Simulation summary

Task: estimate the PBEsol result for WHf (Cmmm).
Answer: density of electronic states g(E) within roughly 0.2 eV on either side of the Fermi level 1.188 states/eV per atom and ⟨vF⟩ 4.984 10⁵ m/s

Task: estimate the LDA result for an Al-on-Sn substitution (site 2 of 2) in ordered Sn₀.₂Si₀.₃Ge₀.₅ (Cm) (1 out of 6).
Answer: ΔE_sub -0.13 eV

Q: What does PBE give for ordered Cd₀.₂₅Hg₀.₂₅Mg₀.₁₂₅Zn₀.₃₇₅Se (Cm)?
A: The average volume per atom is 27.1 Å³/atom.

Task: estimate the PBE result for fluorite cadmium(II) fluoride(110) (5.8 Å thick film).
Answer: specific surface energy 0.53 J/m^2

Q: What does PBEsol give for C substituting for Ge (site 2 of 2) in Ge3Si7 (Cm) (1 in 9) (remark: doubtful: it includes the strain energy of another functional's geometry)?
A: The ΔE_sub is 1.17 eV.

Q: What does PBE give for Ruddlesden-Popper barium orthostannate?
A: The average volume per atom is 17.3 Å³/atom.
Measurements on Ba2SnO4 (I4/mmm) find a volume of 16.17 Å³/atom (diffraction).

Task: estimate the r2SCAN result for vacancy-ordered double perovskite K2TiCl6 (Fm-3m).
Answer: a-axis lattice constant 9.793 Å, ρ_calc 2.396 g/cm3, mean nearest-neighbour distance 2.594 Å and mean nearest-neighbour (NN) distance of potassium for a coordination number of 12 3.464 Å
Experiment gives K2TiCl6 (Fm-3m) a = 9.78 Å (cubic) and a density of 2.4 g/cm³ (298 K).

Q: What does LDA give for a 2D sheet of NbSTe?
A: The work function φ is 5.28 eV.

Task: estimate the PBE+D3(BJ) result for a 2D sheet of PtHfS₄ (P2/m) (1-layer).
Answer: distance between the outermost atomic planes 2.977 Å, a-axis lattice constant 3.584 Å and unit cell dimension b 5.898 Å

Q: What does EAM (force field) give for CuAl₃ (Pm3̄m)?
A: The K0 is 184 GPa.

Task: estimate the MACE-MPA-0 (machine-learned potential) result for hexagonal lithium iodate(101̄0) (18.7 Å thick film).
Answer: specific surface energy 0.36 J/m^2

Task: estimate the PBEsol result for the (100) surface of Ir3Rh (I4/mmm) (7.6 Å film).
Answer: mean nearest-neighbour distance 2.628 Å, vertical distance between the film's topmost and bottommost nuclei 5.655 Å and minimum interatomic distance 2.625 Å

Task: estimate the r2SCAN result for a neutral Ni vacancy in MnFeNi (P3m1) (27-atom cell, from the pure elements) (remark: doubtful: it includes the strain energy of another functional's geometry).
Answer: formation energy -0.94 eV

Q: What does PBE give for GaAuMg₂Li₄ (R3m)?
A: The average volume per atom is 17.2 Å³/atom.

Task: estimate the HSE06@PBE result for wurtzite aluminum nitride(101̄0) (P6₃mc) (8.1 Å thick film).
Answer: calculated electronic band gap 3.83 eV
As measured, bulk AlN (P63mc) has a band gap of 6.28 eV.

Task: estimate the r²SCAN+D4 result for Cu₃Ba₂LuO₆(101) (P4/mmm) (10.9 Å thick film).
Answer: calculated electronic band gap 0.00 eV

Q: What does PBE give for ordered Ga₀.₅Al₀.₅N (P3m1)?
A: The a-axis lattice constant is 3.172 Å, the lattice parameter c is 5.143 Å, the ρ_calc is 4.621 g/cm3, the mean nearest-neighbour distance is 1.922 Å and the minimum interatomic distance is 1.909 Å.

Q: What does r²SCAN+rVV10 give for the (110) facet of thorium(IV) chloride (ThCl₄) (I4₁/amd) (14.9 Å thick film)?
A: The EA is 4.45 eV.

Task: estimate the LDA result for a sheet of MoReS4 (Cc) (2 layers).
Answer: density of electronic states g(E) within roughly 0.2 eV on either side of the Fermi level 0.597 states/eV per atom

Task: estimate the MACE-MPA-0 (machine-learned potential) result for ordered Hg₀.₆Zn₀.₄Se₀.₂Te₀.₈ (R3m).
Answer: E_form -0.29 eV atom⁻¹

Q: What does mBJ give for La3YAl4O12 (Im-3m) (remark: doubtful)?
A: The average electron effective mass is 3.84 mₑ.

Task: estimate the PBEsol result for the (100) facet of cobalt fluoride (CoF₂) (P4₂/mnm) (9.2 Å thick film).
Answer: net magnetization 1.00 μB/atom

Q: What does PBE give for the (110) surface of YScN2 (P4/mmm) (7.1 Å film)?
A: The specific surface energy is 0.95 J/m^2.

Task: estimate the MACE-MPA-0 (machine-learned potential) result for In₃ScO₆ (R32).
Answer: E_form -2.20 eV atom⁻¹